Simulation summary

Cr2Te3 (#148) by PBE+D2 → net magnetic moment 1.2 μB/atom; vs observed: CrTe1.5 (alloy, P-31c): saturation moment per atom = 0.72 μB (5 K, magnetisation isotherm)
Ga2AlN3 (#146), +2.4% (0001) biaxial strain by DFT (PBE) → lowest optical phonon at the zone centre (negative if imaginary) 153.6 cm⁻¹, mean electronic relative permittivity 5.601